First-principles data

RPA@r2SCAN gives SrCa2As2 [P-3m1, trigonal] a formation energy per atom of -1.3 eV/atom.

SCAN+rVV10 predicts that LaAuAs [I41md, tetragonal] has a formation energy per atom of -1.2 eV/atom.

DFT (LDA) predicts that NiPd3Zn4As4 [P-43m, cubic] has a formation energy per atom of -0.3 eV/atom.

DFT (r2SCAN) gives La6Sn3O2 [I4/mmm, tetragonal] a formation energy per atom of -1.7 eV/atom.

DFT-PBEsol predicts that Ca3MgO [Pm-3m, cubic] has a formation energy per atom of -1.2 eV/atom.

PET-OMat-S (machine-learned potential) predicts that ZnCd5Se2Te4 [P3m1, trigonal] has a formation energy per atom of -0.5 eV/atom.

DFT (r2SCAN) gives CuPd2In3 [P-3m1, trigonal] a formation energy per atom of -0.4 eV/atom.

rev-vdW-DF2 predicts that HfNi6Ge [P-6m2] has a formation energy per atom of -0.3 eV/atom.

PET-MAD-S 1.6 (machine-learned potential) gives LaGa6Zn [P4/mmm, tetragonal] a formation energy per atom of -0.4 eV/atom.

SCAN gives Ba4MgTe5 [R-3m] (remark: doubtful: it includes the strain energy of another functional's geometry) a formation energy per atom of -1.8 eV/atom.

DFT-PBEsol gives HfAu4Zn3 [P4/mmm, tetragonal] a formation energy per atom of -0.3 eV/atom.

MACE-MPA-0 (machine-learned potential) gives Sr3Sc2O7 [I4/mmm, tetragonal] a formation energy per atom of -2.9 eV/atom.

MACE-MPA-0 (machine-learned potential) gives Ir4CuAl3 [P4/mmm, tetragonal] a formation energy per atom of -0.7 eV/atom.

rVV10 gives V2AlC [R3m, rhombohedral] a formation energy per atom of -0.5 eV/atom. In experiments on V2AlC (P63/mmc), the formation enthalpy is -188 kJ/mol (give or take 0.037, at 298 K, from a reaction's equilibrium temperature).

SevenNet-0 (machine-learned potential) predicts that MgRuRhSi [F-43m, cubic] has a formation energy per atom of -0.6 eV/atom.

r2SCAN+rVV10+SOC gives MgZn4SSe4 [R3m] (remark: doubtful: it includes the strain energy of another functional's geometry) a formation energy per atom of -1.0 eV/atom.

DFT-PBEsol gives V2W3C5 [Amm2, orthorhombic] a formation energy per atom of -0.2 eV/atom.

SOGGA11 predicts that Fe5Pb [P-3m1, trigonal] has a formation energy per atom of 0.1 eV/atom.

SevenNet-l3i5 (machine-learned potential) predicts that Zn2PSe4 [I-42m, tetragonal] has a formation energy per atom of -0.3 eV/atom.

hybrid DFT (HSE06) gives Rb3AuI2 [Immm, orthorhombic] a formation energy per atom of -1.2 eV/atom.

GAM gives Co8RhPt [P4/m, tetragonal] a formation energy per atom of 0.0 eV/atom.

optB88-vdW gives Ba2YAu5S6 [C2/m, monoclinic] (remark: doubtful: it includes the strain energy of another functional's geometry) a formation energy per atom of -1.0 eV/atom.

DFT (LDA) predicts that Rh3In [P63/mmc, hexagonal] has a formation energy per atom of -0.1 eV/atom.

optB88-vdW predicts that Ca2Rh2Ag [Immm, orthorhombic] (remark: doubtful: it includes the strain energy of another functional's geometry) has a formation energy per atom of -0.4 eV/atom.

hybrid DFT (HSE06) gives MgMoO4 [C2/c] (remark: doubtful: it includes the strain energy of another functional's geometry) a formation energy per atom of -2.3 eV/atom. In the lab, MgMoO4 (C2/m) shows a formation enthalpy of -329.9 kcal/mol, or -2.384 eV/atom (298 K).

r2SCAN+rVV10 gives K2BaCd2O4 [C2/m, monoclinic] (remark: doubtful: it includes the strain energy of another functional's geometry) a formation energy per atom of -1.7 eV/atom.

r2SCAN+D3(BJ)-ATM+SOC gives Ba2SrIn2As2P2 [Cm, monoclinic] (remark: doubtful: it includes the strain energy of another functional's geometry) a formation energy per atom of -1.0 eV/atom.

MS-B86bl gives HfTi3Zr4N2 [Fmmm, orthorhombic] a formation energy per atom of -0.7 eV/atom.

PET-MAD-S 1.6 (machine-learned potential) gives Ta2NbAsP2 [Amm2, orthorhombic] a formation energy per atom of -0.9 eV/atom.

SOGGA gives RuB [P63/mmc, hexagonal] a formation energy per atom of -0.3 eV/atom.

DFT (r2SCAN) gives TaIr2 [Cmcm, orthorhombic] a formation energy per atom of -0.5 eV/atom.

PET-OMat-S (machine-learned potential) predicts that Ti2VNi [P4/mmm, tetragonal] has a formation energy per atom of -0.2 eV/atom.